Compound, Symmetry, experimental value, Theory, Remark, Calculated energy band gap [eV]
Sc3BiS6, P2_1/m, -, HSE06 hybrid DFT, -, 2.43
WBi14O24, P1, -, HSE06 hybrid DFT, -, 3.80
Re2ZnN4, Pbcm, -, HSE06 hybrid DFT, -, 0.91
B2 RbI, -, "RbI (rock salt, Fm-3m): band gap = 6.3 eV (mostly low-temperature values)", HSE06 hybrid DFT, -, 4.56
CsCl-type RbBr, Pm-3m, RbBr (Fm-3m): band gap = 7.2 eV, HSE06 hybrid DFT, -, 5.40
AgZn2As2O8, P-1, -, r2SCAN meta-GGA, -, 0.86
AlGa2Pt4Ge, Pmn2_1, -, OFR2, -, 0.00
Nb2Cu2TlRb3O2Te6, P2_1, -, HSE06 hybrid DFT, -, 1.94
Zr2GeSeS4, P2_1/m, -, HSE06 hybrid DFT, -, 0.97
K15Ga7Al8O28NH2F3, P1, -, HSE06 hybrid DFT, -, 4.96
VCuRb2Te2Se2, C2/c, -, HSE06 hybrid DFT, -, 1.49
ScMgLiTeO6, P1, -, HSE06 hybrid DFT, -, 5.29
CuKS, Pnma, -, HSE06 hybrid DFT, -, 2.94
LaKGeO4, Pnma, -, r2SCAN+rVV10, -, 4.10
HfTa5O23P4F3, P-1, -, HSE06 hybrid DFT, -, 4.39
Ir6Ba4O19, I23, -, HSE06 hybrid DFT, -, 0.95
BeZn3O4, Pmn2_1, -, r2SCAN meta-GGA, -, 2.21
SrSiP2, C2/c, -, r2SCAN meta-GGA, -, 1.16
TiTaN3, R3c, -, HSE06 with spin-orbit coupling, -, 2.11
LiAlSn2B4O12, R-3, -, HSE06 hybrid DFT, -, 4.92
Ca3PbCdS5, Cm, -, r2SCAN meta-GGA, -, 2.01
ZnThSbN, P4/nmm, -, HSE06 hybrid DFT, -, 0.42
Tl2GaCl9, C2221, -, HSE06 hybrid DFT, -, 2.38
ZrY5LuN6F2, R3m, -, r2SCAN+rVV10, -, 0.00
K2BaCaH6, P21/c, -, r2SCAN meta-GGA, -, 3.12
TaInO3, C2/m, -, r2SCAN meta-GGA, -, 2.03
TaNdO4, P2_1/c, -, HSE06 hybrid DFT, 4f levels left out, 5.20
SnAl2MgAs4, I-4, -, HSE06 hybrid DFT, -, 1.47
ZnHfN2, P3m1, -, an optimally tuned hybrid with spin-orbit coupling, -, 3.33
Ac2Ir2O7, Fd-3m, -, r2SCAN meta-GGA, -, 0.00
AgBi5Se8, F-43m, -, G0W0 with spin-orbit coupling, -, 1.18
W3HfMnO12, R-3, -, HSE06 hybrid DFT, -, 4.15